First-principles data

formula & symmetry & case & functional & remark & highest Γ-point phonon frequency [cm⁻¹] & observed \\
\hline
LiNbO2 & P63/mmc & - & MACE-MPA-0 (machine-learned potential) & without LO-TO splitting & 535 & - \\
ScTa$_{2}$Fe & P4/mmm, #123 & - & SevenNet-l3i5 (machine-learned potential) & without LO-TO splitting & 165 & - \\
In$_{6}$P$_{2}$AsSb$_{3}$ & Pmm2, #25 & - & PBEsol & without LO-TO splitting & 288 & - \\
ZrTiSi2 & Pmmm & - & PBE & without LO-TO splitting & 364 & - \\
ZrSnS4 & - & sheet, +2.4% uniaxial strain in its plane, at right angles to a shortest lattice vector, other dimensions held & PBEsol & without LO-TO splitting & 339 & - \\
MoWS4 & P-6m2 & - & PET-OMat-S+D3(BJ) (machine-learned potential) & without LO-TO splitting & 460 & - \\
MoSSe & - & freestanding sheet, +1.2% uniaxial strain along a shortest lattice vector & GFN1-xTB (tight binding) & without LO-TO splitting & 375 & - \\
wurtzite InAs & P63mc & +2% biaxial strain in the (0001) plane, other dimensions held & PBEsol & without LO-TO splitting & 197 & InAs (P63mc): highest zone-centre phonon = 217.2 cm⁻¹ (nanostructure, 78 K, Raman scattering) \\